Simulation summary

Mo2Ti2CN (space group I-4m2, no. 119) was studied in r²SCAN (remark: without LO-TO splitting), where its highest zone-center phonon frequency equals 739 cm-1. anti-CdI2-type tantalum hemicarbide (at 9 GPa) was studied in rev-vdW-DF2 (remark: without LO-TO splitting), where its highest zone-center phonon frequency equals 679 cm-1. B2 CoAl (space group Pm-3m) was studied in SevenNet-l3i5 (machine-learned potential) (remark: without LO-TO splitting), where its highest zone-center phonon frequency equals 299 cm-1. A15 W3Si (space group Pm-3n, no. 223) was studied in GGA-PBEsol (remark: without LO-TO splitting), where its highest zone-center phonon frequency equals 327 cm-1. 2H-silicon carbide (space group P63mc, no. 186) was studied in PET-OMAD-S (machine-learned potential) (remark: without LO-TO splitting), where its highest zone-center phonon frequency equals 839 cm-1. Measurements on SiC (3C (zinc blende), F-43m) find a highest zone-centre phonon of 797.5 cm⁻¹ (292 K, FTIR reflectance). rutile stannic oxide (at 3 GPa) was studied in GGA-PBEsol (remark: without LO-TO splitting), where its highest zone-center phonon frequency equals 752 cm-1. As measured, SnO2 (rutile, P42/mnm) at ambient pressure has a highest zone-centre phonon of 782 cm⁻¹ (single crystal, B2g, Raman active). griceite (lithium fluoride) (at 5 GPa) was studied in GGA-PBE (remark: without LO-TO splitting), where its highest zone-center phonon frequency equals 325 cm-1. Experiment gives LiF (Fm-3m) at ambient pressure a highest zone-centre phonon of 305.2 cm⁻¹. Within GGA-PBEsol, CsCl-type ruthenium aluminide (remark: without LO-TO splitting) is found to have a highest zone-center phonon frequency of 323 cm-1. RbSe2 (space group I4/mmm, no. 139) was studied in GGA-PBEsol (remark: without LO-TO splitting), where its highest zone-center phonon frequency equals 317 cm-1. Within r²SCAN, B2 YMg (+1.6% uniaxial strain along [110]) (remark: without LO-TO splitting) is found to have a highest zone-center phonon frequency of 231 cm-1. hcp osmium was studied in SevenNet-l3i5 (machine-learned potential) (remark: without LO-TO splitting), where its highest zone-center phonon frequency equals 193 cm-1. GaBP2 (space group P3m1) (at 6 GPa) was studied in GGA-PBEsol (remark: without LO-TO splitting), where its highest zone-center phonon frequency equals 738 cm-1.